vdW-DF3-opt1 predicts that In2Al2IrBa (No. 26) has a mean density of states in a window of roughly ±0.4 eV centred on E_F of 0.321 states/eV per atom.

PBEsol gives bismuth substituting for cadmium (Bi_Cd) (site 1 of 2) in ordered Cd0.5Zn0.5S (No. 8) (site fraction 1/8) a net μ_spin per cell of 0.926 μ_B and a max. atomic spin moment m_s of 0.226 μ_B.

HSE06 predicts that Co3RhLa2As4 (No. 21) has a mean density of states in a window of roughly ±0.4 eV centred on E_F of 0.374 states/eV per atom, a spin polarisation of the electronic states near the Fermi level of -5.30 % and a max. atomic spin moment m_s of 1.881 μ_B.

HSE06 gives Cr3MoNbC2 (No. 8) a mean density of states in a window of roughly ±0.4 eV centred on E_F of 0.406 states/eV per atom and an alloy formation enthalpy from the C2/m parent compounds Mo2Cr3C2 and Nb2Cr3C2 of 6.521 meV per atom.

HSE06 predicts that BaNiO3 (barium nickelate) (No. 186) has a calculated width of the largest electronic gap close to E_F of 3.132 eV and a calculated HOMO-LUMO energy gap ΔE_HL of 3.132 eV.

LDA predicts that the (11-20) surface of Ba2PdSe (R-3m) (9.1 Å film) has an E_vac − E_CBM of 2.86 eV.

r2SCAN predicts that a neutral zinc-on-aluminum antisite defect (Zn_Al) (4-fold site) in Al3ZnPd4La2 (No. 21) (supercell size: 30 atoms, reference: pure elements) has a defect formation enthalpy ΔH_f of 0.48 eV.

PBEsol predicts that B substituting for Al in AgAlO2 (Pna21) (1 in 8) has a substitution energy of 1.67 eV.

r2SCAN+D3(BJ) gives a two-dimensional structure of ordered ZrS1.5Se0.5 (No. 31) (4-layer-thick film) (remark: doubtful) an ionization energy of 6.45 eV. As measured, ZrS1.5Se0.5 (alloy, P-3m1) has an ionisation energy of 6.74 eV ((001) face, photoemission threshold).

PBEsol gives a (110) slab of AlGaNP (No. 26) (12.1 Å thick layer) an ionization energy of 5.27 eV.

PBEsol predicts that Cd6TeSe5 (P1) has a mean density of states in a window of roughly ±0.4 eV centred on E_F of 0.068 states/eV per atom and an alloy formation enthalpy from the P3121 parent compounds CdTe and CdSe of 7.613 meV per atom.

revTPSS predicts that Bi substituting for Pb (site 1 of 2) in KTlPb2Br6 (R3) (1 in 6) has a net μ_spin per cell of 0.984 μ_B and a max. atomic spin moment m_s of 0.405 μ_B.

HSE06 predicts that a (110) slab of InAg2Zr (No. 225) (7.1 Å thick layer) has an electron work function of 4.38 eV.

HISS+SOC predicts that a (100) slab of SnZrO4 (No. 119) (4.0 Å thick layer) has a calculated band gap E_g of 5.26 eV.

r2SCAN+rVV10 gives magnesium substituting for manganese (Mg_Mn) in FeMnAs (No. 216) (site fraction 1/8) (remark: doubtful: the run may have ended in a false, metastable or unconverged electronic or spin state) a substitution energy of 4.08 eV.

MACE-MPA-0 (machine-learned potential) gives AlB3P2As2 (No. 156) (remark: doubtful: it relaxed to a cell whose proportions differ from the given one's by over 8%) an E_f of -0.10 eV atom⁻¹.